chalcopyrite GaCuS$_2$ (I-42d), Re incorporated on the Ga sublattice, 1 of 8 replaced | HSE06 (remark: doubtful: it includes the strain energy of another functional's geometry) | substitution energy 3.25 eV
V$_3$C (Pmmn) | HSE06 | calculated band gap 0.00 eV
ThCr2Si2-type Co$_2$SrSi$_2$, neutral Si-site vacancy, 25-atom cell, chemical potentials of the pure elements | PET-OMat-S (machine-learned potential) | defect formation energy 2.94 eV
SnGe8Si3 (P3m1), As substituting for Ge (site 1 of 8), 1 in 32 | PBEsol | substitution energy 0.38 eV
Ti2Sn (P63/mmc), Be substituting for Sn, 1 in 12 | PBEsol (remark: doubtful) | substitution energy 1.23 eV
WGe$_2$ (I4/mmm), Sc incorporated on the W sublattice, 1 of 9 replaced | PBEsol | density of states within about 0.4 eV of the Fermi level 0.293 states/eV per atom
YLa$_5$As$_6$(010) surface (C2/m), 19.3 Å thick film | LDA | work function 3.42 eV
Sr6RhSb2 (P-62m) | PBEsol | elastic constant C33 54.35 GPa | elastic constant C44 14.63 GPa | Poisson's ratio (Hill average) 0.294 | longitudinal speed of sound in a polycrystal 3.344 km/s | transverse speed of sound in a polycrystal 1.807 km/s | elastic Debye temperature 186.1 K
rhombohedral NaN$_3$, P incorporated on the N sublattice (4-fold site), 1 of 39 replaced | r2SCAN+D3(BJ)-ATM | substitution energy 1.15 eV
Zn8STe7 (R3m), neutral Te vacancy (site 6 of 7), 48-atom cell | HSE06 (remark: doubtful: the cells may differ in a second way, such as a distortion that only some of them made, so their differences needn't come from the stated change) | mean outward shift of the defect site's first shell of neighbours -0.098 Å | largest shift of a host atom 1.276 Å
Ga$_3$InPAs$_3$ (Pmm2), neutral P-site vacancy, cell size N$_{atoms}$ = 32 | r2SCAN+D4 | net spin moment of the cell 0.944 μB | largest spin moment on one atom 0.110 μB
Mg$_2$Ba$_2$Sb$_2$O (P6$_3$/mmc), neutral Sb-site vacancy, cell size N$_{atoms}$ = 42 | TASK | largest spin moment on one atom 0.028 μB
InFeTi$_2$ (P4/mmm) | HSE06 | density of states within about 0.2 eV of the Fermi level 0.498 states/eV per atom | mean Fermi velocity 3.429 10⁵ m/s
W$_6$Ta, film with its surfaces parallel to the (10-10) planes, ≈10-Å-thick layer, film plane {541} in the underlying cubic frame, outermost W exchanged for Re | EV93 | density of states within about 0.2 eV of the Fermi level 0.614 states/eV per atom
InAg$_3$ (C2/m), neutral Ag-site vacancy (site 1 of 3), In-rich case, periodic cell with 32 atoms | PET-OMat-S (machine-learned potential) | defect formation energy 0.36 eV
Sc4GeAsTe2 (P2/m), Sb substituting for As, 1 in 4 | PBEsol | density of states within about 0.4 eV of the Fermi level 0.344 states/eV per atom
Co$_{12}$Mo$_2$WTa (P-6m2) | r2SCAN | density of states within about 0.4 eV of the Fermi level 0.642 states/eV per atom | spin polarisation near the Fermi level -4.37 % | largest spin moment on one atom 0.710 μB
ZrCo2Al (Pm-3m) | PBEsol | net moment 0.23 μB per atom [lab value: ZrCo2Al (Fm-3m): saturation moment per atom = 0.1975 μB]
Pd$_3$Pt$_5$(110) surface (P4/mmm), 5.9 Å thick film | optB88-vdW (remark: doubtful) | density of states within about 0.2 eV of the Fermi level 1.972 states/eV per atom
AmRbCO$_5$ (P6$_3$/mmc), neutral O-site vacancy (3-fold site), cell size N$_{atoms}$ = 48 | r2SCAN (remark: doubtful) | density of states within about 0.4 eV of the Fermi level 0.332 states/eV per atom | spin polarisation near the Fermi level 100 %
Zn$_2$Au$_2$CaSr(11-20) surface (P-3m1), 6.8 Å thick film | LDA (remark: doubtful: it includes the strain energy of another functional's geometry) | surface energy 1.29 J/m²
Cu$_3$SbS$_4$ (Pmn2$_1$), Nb incorporated on the Sb sublattice, 1 of 4 replaced | HSE06 (remark: doubtful: it includes the strain energy of another functional's geometry) | substitution energy -2.62 eV
CdPb$_3$SSe$_3$, neutral Se on the S site in a sheet, cell size N$_{atoms}$ = 32 | HSE06 (remark: doubtful) | ionization potential 4.86 eV
AlIn$_4$As$_5$(100) surface (I-4), 4.7 Å thick film | r2SCAN (remark: doubtful) | work function 4.39 eV
Co$_5$MoTi$_6$(010) surface (Cmmm), 18.8 Å thick film | SG4 | density of states within about 0.2 eV of the Fermi level 0.846 states/eV per atom
Sn$_3$C$_2$Si$_7$ (Cm) | PET-OMat-S (machine-learned potential) | bulk modulus 52 GPa
Pb$_4$Se$_3$ (C2/m) | HISS | density of states within about 0.4 eV of the Fermi level 0.290 states/eV per atom
BaNd2CoO5 (Immm), (100) face, 3.7 Å slab | PBEsol+SOC | calculated band gap 0.00 eV
Al$_3$Ga$_2$N$_5$ (R3m), Zn incorporated on the Al sublattice (site 1 of 3), 1 of 21 replaced | CAM-B3LYP | calculated gap between filled and empty levels 0.000 eV
HfSeH$_2$ (R-3m), free-standing 2D crystal, 2-layer stack | HSE06+D3 | mean electron mass 0.63 electron masses
ZnRh$_2$B(110) surface (Cmcm), 13.9 Å thick film | HSE06 (remark: doubtful: it includes the strain energy of another functional's geometry) | surface energy 2.04 J/m²
SrN$_6$ (Fddd), neutral N-site vacancy (2-fold site), N-rich case, periodic cell with 56 atoms | HSE06 | defect formation energy 0.48 eV